Simulation summary

With DFT-PBE, we obtain for cubic perovskite O₃PbSn a calculated E_g (direct) of 2.021 eV. Experiment gives O3PbSn (Fd-3m) a band gap of 2.8 eV (powder, UV-vis diffuse reflectance).

Calculations on ordered Cd₀.₂₅Hg₀.₇₅Br₂ in P4̄2m, #111 with PBEsol+D3(BJ) yield a calculated E_g (direct) of 1.410 eV.

With r²SCAN+D4, we obtain for ordered CdS₀.₇₅Se₀.₂₅ in P3m1, #156 a calculated E_g (direct) of 1.211 eV.

With HSE06@PBE, we obtain for MgSn2O3 in P4mm a calculated E_g (direct) of 2.280 eV.